DFT results

At the PBEsol level, ZrGe (zirconium germanide) (space group Fm-3m, No. 225) shows a DOS within ~0.2 eV of E_F of 0.248 states/eV per atom, an average v_F of 4.717 10⁵ m/s, a Hill-averaged shear modulus G_H of 52.71 GPa, a Young's modulus (Voigt–Reuss–Hill average) of 138.6 GPa, a second-order elastic constant C11 of 298.4 GPa and a second-order elastic constant C12 of 37.33 GPa.
At the rVV10 level, L12 Pt3Ag (space group Pm-3m) shows a DOS within ~0.2 eV of E_F of 0.983 states/eV per atom.
At the PBE level, β-brass (CuZn) shows a DOS within ~0.2 eV of E_F of 0.253 states/eV per atom and an average v_F of 12.72 10⁵ m/s.
According to r2SCAN+rVV10, TaN (space group P63/mmc) has a DOS within ~0.2 eV of E_F of 0.237 states/eV per atom and an average v_F of 5.047 10⁵ m/s.
According to PBEsol, hcp Ni (space group P63/mmc, No. 194) (+1.5% biaxial strain in the (0001) plane) has a DOS within ~0.2 eV of E_F of 2.065 states/eV per atom, a spin polarization ratio near the Fermi energy of -83.32 %, a highest spin magnetic moment among all atomic sites of 0.646 μB, a strain energy E_s of 5.815 meV per atom and an average in-plane normal stress (+ tensile, − compressive) of 5.785 GPa. Experiment gives unstrained Ni (Fm-3m) an ordered moment of 0.6 μB (for Ni, reduced to saturation at 0 K).
At the r2SCAN level, Ag5CuSn2 intermetallic (space group Pmm2, No. 25) shows a DOS within ~0.2 eV of E_F of 0.276 states/eV per atom.
At the r2SCAN level, Cu3PTe4 (space group I-42m, No. 121) (+1% biaxial strain in the (100) plane) shows a DOS within ~0.2 eV of E_F of 0.159 states/eV per atom, a strain energy E_s of 1.086 meV per atom and an average in-plane normal stress (+ tensile, − compressive) of 0.695 GPa.
At the PBE level, RuMoN2 (ruthenium molybdenum nitride) (space group P3m1, No. 156) shows a DOS within ~0.2 eV of E_F of 0.671 states/eV per atom.
At the revTPSS level, ordered Hf0.5Zr0.5SeTe (space group P2/m, No. 10) (+2.4% uniaxial strain along [001]) shows a DOS within ~0.2 eV of E_F of 0.138 states/eV per atom.
At the PBEsol level, ZrMoN2 (zirconium molybdenum nitride) (space group P3m1, No. 156) (on the lattice of TiMoN2) shows a DOS within ~0.2 eV of E_F of 0.473 states/eV per atom and an average v_F of 2.520 10⁵ m/s.
At the revTPSS level, Mo2NbN3 (molybdenum niobium nitride) (space group P-6, No. 174) shows a DOS within ~0.2 eV of E_F of 0.799 states/eV per atom.
At the r2SCAN level, Ir2GeSi (space group P21) (+1.5% biaxial strain in the (001) plane) (remark: doubtful) shows a DOS within ~0.2 eV of E_F of 0.113 states/eV per atom.
According to PBE, Au2TiMoO6 (gold titanium molybdenum oxide) (space group P4/mmm, No. 123) (remark: doubtful) has a DOS within ~0.2 eV of E_F of 0.220 states/eV per atom.
At the PBEsol level, Ga2BC2 (space group I4/mmm, No. 139) shows a DOS within ~0.2 eV of E_F of 0.152 states/eV per atom.
According to rev-vdW-DF2, NbSnS2Se2 (space group P3m1, No. 156) (+1.6% biaxial strain in the (0001) plane) has a DOS within ~0.2 eV of E_F of 0.456 states/eV per atom, a strain energy E_s of 5.204 meV per atom and an average in-plane normal stress (+ tensile, − compressive) of 2.258 GPa.
At the PBEsol level, L12 FeNi3 shows a DOS within ~0.2 eV of E_F of 0.748 states/eV per atom, an average v_F of 3.256 10⁵ m/s, a spin polarization ratio near the Fermi energy of -59.19 % and a highest spin magnetic moment among all atomic sites of 2.917 μB. Experimentally, it has an ordered moment of 3.1 μB (single crystal, for Fe, 300 K, atomically ordered, neutron scattering).
According to PBEsol, TaCuAl2 intermetallic (space group I4/mmm, No. 139) has a DOS within ~0.2 eV of E_F of 1.135 states/eV per atom and an average v_F of 2.709 10⁵ m/s.
At the r2SCAN level, Fe2Pt2PdNi3 intermetallic (space group Pmm2, No. 25) (-4.5% uniaxial strain along [001]) shows a DOS within ~0.2 eV of E_F of 0.612 states/eV per atom, a spin polarization ratio near the Fermi energy of -53.52 % and a highest spin magnetic moment among all atomic sites of 3.365 μB.
According to PBEsol, Co3Pt2 (space group C2/m) has a DOS within ~0.2 eV of E_F of 0.990 states/eV per atom, a spin polarization ratio near the Fermi energy of -60.64 % and a highest spin magnetic moment among all atomic sites of 1.759 μB.
At the LDA level, NbWCN (space group Pmn21, No. 31) shows a DOS within ~0.2 eV of E_F of 0.133 states/eV per atom.
At the PBE+SOC level, a two-dimensional crystal of TaWS2Se2 (-0.8% uniaxial strain in its plane, at right angles to a shortest lattice vector) shows a DOS within ~0.2 eV of E_F of 0.471 states/eV per atom.
At the SCAN level, NbW2 (space group I4/mmm) shows a DOS within ~0.2 eV of E_F of 0.378 states/eV per atom and an average v_F of 8.375 10⁵ m/s.
According to PBE, SiC (space group P-6m2) has a DOS within ~0.2 eV of E_F of 0.288 states/eV per atom, an average v_F of 10.81 10⁵ m/s and an energy difference ΔE with respect to the Cm phase of 574.5 meV per atom.
According to PBE, Mn4SeTe3 (space group P-6m2) (remark: not the ground state) has a DOS within ~0.2 eV of E_F of 0.653 states/eV per atom, a spin polarization ratio near the Fermi energy of -18.49 % and a highest spin magnetic moment among all atomic sites of 4.173 μB.
According to PBEsol, rock-salt YSb (space group Fm-3m, No. 225) has a DOS within ~0.2 eV of E_F of 0.149 states/eV per atom, a melting point of 2201 K and an average v_F of 7.428 10⁵ m/s. In the lab, YSb (Fm-3m) shows a melting point of 2583 K (congruent melting).
At the WC level, AgCuAl2 intermetallic (space group Cm, No. 8) shows a DOS within ~0.2 eV of E_F of 0.335 states/eV per atom and an average v_F of 9.348 10⁵ m/s.
At the LAK level, AuAg7InSn (space group Pm) shows a DOS within ~0.2 eV of E_F of 0.315 states/eV per atom.
At the PBEsol level, ThRu3Si2 (thorium ruthenium silicide) (space group P6/mmm, No. 191) (+1% biaxial strain in the (11-20) plane) shows a DOS within ~0.2 eV of E_F of 0.678 states/eV per atom, a strain energy E_s of 3.919 meV per atom and an average in-plane normal stress (+ tensile, − compressive) of 3.637 GPa.
According to PBE, TaSi (space group Cmmm) has a DOS within ~0.2 eV of E_F of 0.398 states/eV per atom and an average v_F of 8.455 10⁵ m/s.
At the SCAN level, TaNbCN (space group P4/mmm, No. 123) (+3% uniaxial strain along [001]) shows a DOS within ~0.2 eV of E_F of 0.381 states/eV per atom, an average v_F of 8.459 10⁵ m/s, a strain energy E_s of 16.98 meV per atom and a stress along the uniaxial loading direction (positive for tension) of 15.97 GPa.
According to PBE, AgNi2Al intermetallic (space group P3m1, No. 156) has a DOS within ~0.2 eV of E_F of 0.967 states/eV per atom, an average v_F of 2.514 10⁵ m/s, a spin polarization ratio near the Fermi energy of -36.55 % and a highest spin magnetic moment among all atomic sites of 0.353 μB.
According to LDA, cubic CaRuO3 (space group Pm-3m, No. 221) has a DOS within ~0.2 eV of E_F of 0.847 states/eV per atom, a spin polarization ratio near the Fermi energy of 12.80 % and a highest spin magnetic moment among all atomic sites of 0.504 μB.